DFT results

Mo$_2$SiO$_8$ (P2/c, no. 13); HSE06; phonon thermal conductivity along a at room temperature from the BTE with HSE06 force constants: 8.24 W/(m·K); HSE06 phonon thermal conductivity in the b direction at room temperature from Boltzmann transport theory: 7.11 W/(m·K); κ$_L$,c (300 K, BTE, HSE06): 10.87 W/(m·K); HSE06 BTE mean free path Λ$_{50}$ at 50% thermal conductivity accumulation at room temperature: 50.0 nm; direction-averaged LTC in the isotopically pure limit at room temperature (phonon BTE at the HSE06 level): 8.48 W/(m·K); four-phonon scattering rate normalized to the total rate for heat-carrying phonons at room temperature (BTE at the HSE06 level): 3.2 %
hafnon (HfSiO$_4$); HSE06; phonon thermal conductivity along a at room temperature from the BTE with HSE06 force constants: 18.83 W/(m·K); HSE06 phonon thermal conductivity in the b direction at room temperature from Boltzmann transport theory: 18.83 W/(m·K); κ$_L$,c (300 K, BTE, HSE06): 22.21 W/(m·K); HSE06 BTE mean free path Λ$_{50}$ at 50% thermal conductivity accumulation at room temperature: 82.5 nm; direction-averaged LTC in the isotopically pure limit at room temperature (phonon BTE at the HSE06 level): 20.09 W/(m·K); four-phonon scattering rate normalized to the total rate for heat-carrying phonons at room temperature (BTE at the HSE06 level): 3.3 %; vs expt.: thermal conductivity = 11 W/(m K) (polycrystal, 295 K)